Simulation summary

Crystal & Space group & System & Method & Remark & Result & measured \\
\hline
Ba$_3$Lu$_4$O$_9$ & #146 & biaxial ε$_∥$ = +2.4%, (10-10) plane & TASK & - & computed band gap 5.39 eV & unstrained Ba3Lu4O9 (R3): band gap = 5.64 eV (powder, diffuse reflectance) \\
MgZn$_4$S$_3$Te$_2$ & #44 & uniaxial strain ε = -2% along [100] & DFT-r2SCAN & - & lattice constant a 3.974 Å; lattice constant b 4.083 Å; lattice constant c 28.91 Å; density 4.511 g/cm³; mean distance to the nearest neighbour 2.428 Å; shortest distance from Te to its first shell of neighbours 2.593 Å & - \\
Ca$_3$As$_2$ & #164 & - & DFT-r2SCAN & doubtful: it relaxed to a cell whose proportions differ from the given one's by over 8% & volume 28.5 Å³/atom & - \\
Nb$_4$AsP$_3$ & #25 & - & PET-MAD-S 1.6 (machine-learned potential) & - & bulk modulus 167 GPa & - \\